silica (I4_1/amd, no. 141) | mBJ | theoretical minimum vertical band gap: 8.311 eV [expt.: SiO2 (P42/mnm): optical gap = 8.75 eV (single crystal, 290 K, optical absorption threshold)]
MoWSe4 (P-6m2, no. 187), biaxially strained by +1.5% in the (0001) plane | rev-vdW-DF2 | theoretical minimum vertical band gap: 1.192 eV [expt.: unstrained MoWSe4 (alloy, P63/mmc): smallest direct gap = 1.56 eV (optical absorption at room temperature)]
cubic SrZrO3 (Pm-3m) | HSE06@PBE | theoretical minimum vertical band gap: 5.561 eV
SnTiS4 (P3m1, no. 156), constrained to the ZrSnS4 lattice | PBE | theoretical minimum vertical band gap: 0.546 eV
CdTeMoO6 (P-421m), -1.2% biaxial strain in the (001) plane | optB88-vdW | theoretical minimum vertical band gap: 3.166 eV [expt.: unstrained CdTeMoO6 (tetragonal, P-421m): band gap = 3.59 eV]
wurtzite gallium nitride | HSE06@PBE | theoretical minimum vertical band gap: 3.198 eV [expt.: band gap = 3.5 eV (bulk)]
Ti2HfSiO8 (Pmmm, no. 47), at 7.5 GPa | B3LYP | theoretical minimum vertical band gap: 3.178 eV
Zn3MgO4 (I-42m, no. 121), +3% biaxial strain in (100), no Poisson relaxation | HSE06@PBE | theoretical minimum vertical band gap: 2.757 eV [expt.: Mg0.25Zn0.75O (alloy, wurtzite, P63mc): band gap = 3.8 eV (film, 300 K, optical absorption)]